Simulation summary

Crystal; Symmetry; System; measured; Method; VBM depth below vacuum [eV]
rhombohedral KLaSSe; R3m, No. 160; (11-20) surface, 6.5 Å film; -; DFT-HSE06; 4.65
Rb2ZrCl4Br2; I4/m; (101) surface, 17.9 Å film; -; GAM; 6.65
monoclinic Mg2AgInS4; Cm, No. 8; (010) surface, 6.1 Å film; -; HSEsol; 6.02
tetragonal ordered HgSe0.5Te0.5; P-4m2, No. 115; (100) surface, 15.7 Å film; -; DFT (LDA); 5.08
monoclinic Zr2TiS4Se2; Cm, No. 8; two-dimensional crystal, 1 layer; -; DFT (LDA); 6.06
rhombohedral Ta2RuNiSi2; R3m, No. 160; (11-20) surface, 8.1 Å film; -; DFT-HSE06; 4.41
Bi2Se2Te; Immm; (100) surface, 10.6 Å film; -; DFT-HSE06; 5.32
trigonal CsTlZn2Sb2; P-3m1, No. 164; (11-20) surface, 9.0 Å film; -; DFT-r2SCAN; 3.74
orthorhombic BaZnO2; Pna21, No. 33; (010) surface, 7.3 Å film; -; DFT-PBEsol; 4.19
monoclinic PbCd2ZnSe4; Cm, No. 8; (010) surface, 10.6 Å film; -; DFT-PBEsol; 5.11
monoclinic CsHgBrI2; P21/m, No. 11; (001) surface, 8.2 Å film; -; TASK; 6.14
monoclinic ordered TlBr0.8I0.2; C2/m, No. 12; (110) surface, 8.9 Å film; -; DFT-PBEsol; 5.37
rhombohedral InTe; R-3m, No. 166; two-dimensional crystal, 3 layers; -; r²SCAN+D4+SOC; 5.03
HfSSe; P21/m; sheet, 1 layer; -; r²SCAN+D3(BJ); 6.09
Cd2SeTe; Pmn21; (010) surface, 8.9 Å film; -; DFT-r2SCAN; 5.73
CdZn4Te5; I-4; (100) surface, 19.4 Å film; -; HISS+SOC; 5.92
ScSbTe3; Pnma; (010) surface, 8.4 Å film; -; BEEF-vdW; 5.21
cubic Cs2GeBr6; Fm-3m, No. 225; (111) surface, 12.3 Å film; -; DFT (LDA); 6.23
monoclinic PbHfO3; P21/m, No. 11; (010) surface, 5.1 Å film; -; DFT-r2SCAN; 5.73
orthorhombic Pb2CdSe2Te; Immm, No. 71; (010) surface, 6.1 Å film; -; r²SCAN+rVV10+SOC; 4.62
tetragonal Cs3Ag2Cl3Br2; I4/mmm, No. 139; (100) surface, 10.2 Å film; -; DFT (LDA); 5.16
orthorhombic CuAsSe2; Pna21, No. 33; (100) surface, 3.8 Å film; -; DFT-r2SCAN; 5.20
beta-BaZrF6; -; (110) surface, 6.3 Å film; -; HSE03; 9.47
tetragonal Ag2CuSnSe4; I-4, No. 82; (100) surface, 11.7 Å film; -; DFT-HSE06; 5.47
trigonal PbRuTeO6; P312, No. 149; (11-20) surface, 5.3 Å film; -; HSE03; 6.42
monoclinic Hf3SnS8; P2/m, No. 10; two-dimensional crystal, 2 layers; -; rev-vdW-DF2; 6.69
monoclinic HgZn2Te3; Cc, No. 9; (010) surface, 13.2 Å film; -; DFT-PBEsol; 5.04
cubic Sr2NF; Fd-3m, No. 227; (001) surface, 5.3 Å film; -; DFT-r2SCAN; 2.32
orthorhombic BaMgO2; Pnma, No. 62; (010) surface, 8.7 Å film; -; HISS; 4.98
ilmenite-type CaSnO3; -; (10-11) surface, 9.1 Å film; CaSnO3 (Pnma): ionisation energy 8.207 eV (film, 17 nm, in situ UPS); DFT (LDA); 5.35
orthorhombic InAl2P2Sb; Imm2, No. 44; (100) surface, 12.3 Å film; -; DFT-HSE06; 5.35
SnGeBi4Te8; -; two-dimensional crystal; -; DFT-HSE06; 5.20